Calculated properties

compound  symmetry  functional  remark  E_form [eV per atom]  measured
orthorhombic BaO6PbZr2  Pmm2  TPSS  doubtful: it includes the strain energy of another functional's geometry  -2.94  -
spinel silicon nitride  -  LDA  doubtful: it includes the strain energy of another functional's geometry  -1.44  formation enthalpy -776 kJ/mol, or -1.149 eV/atom (powder, oxide melt drop solution calorimetry)
Ti4IrCu3  P4/mmm  r²SCAN  doubtful: it includes the strain energy of another functional's geometry  -0.30  -
orthorhombic tungsten tetraboride  Immm  revTPSS  doubtful: it includes the strain energy of another functional's geometry  -0.14  -
CdHgSeTe  R3m  PBE+D3  -  -0.39  -
rhombohedral Al4IrNi2Ru  R-3m  r²SCAN  doubtful: it includes the strain energy of another functional's geometry  -0.79  -
trigonal silver aluminium telluride  P-3m1  GGA-PBE  -  -0.19  -
monoclinic IrNi2PdSi4  Pm  GGA-PBEsol  -  -0.63  -
hexagonal tin(II) sulfide  P6_3/mmc  rev-vdW-DF2  -  -0.48  SnS (Pnma): formation enthalpy -100 kJ/mol, or -0.5182 eV/atom (298 K)
monoclinic Ag2CrF5  C2/c  PBE+U  -  -2.16  -
monoclinic ordered Sc0.25Al0.75N  Cm  GGA-PBE  doubtful: it includes the strain energy of another functional's geometry  -1.44  -
orthorhombic Ba2Cl2O  Cmmm  LDA  -  -2.78  -
hexagonal N3Ta2W  P-6  GGA-PBE  -  -0.75  -
monoclinic BiS3Sb  Cm  PET-OMat-S+D3(BJ) (machine-learned potential)  -  -0.41  -
rhombohedral B3C3La  R3m  LDA  -  -0.10  -
trigonal ordered CdSe0.5Te0.5  P3m1  GGA-PBE  -  -0.53  -
hexagonal ordered Ru2Ge0.5Sn0.5  P-6  GGA-PBEsol  doubtful: it includes the strain energy of another functional's geometry  0.26  -
trigonal Ga8SSe5Te2  P3m1  PET-MAD-S 1.6+D3(BJ) (machine-learned potential)  -  -0.62  -
Cr2IrC2  Immm  GGA-PBE  -  0.20  -
In7AlAs6Sb2  Pm  GGA-PBEsol  -  -0.16  -
orthorhombic AlN8Sc5Y2  C222  optB86b-vdW  -  -1.89  -
Lu3Co3Ga8  Immm  GGA-PBE  -  -0.47  -
trigonal Ga2Ge2Te5  P-3m1  MS2  doubtful: it includes the strain energy of another functional's geometry  -0.13  -
trigonal Ga2Ge2LiMg  P3m1  GGA-PBEsol  -  -0.16  -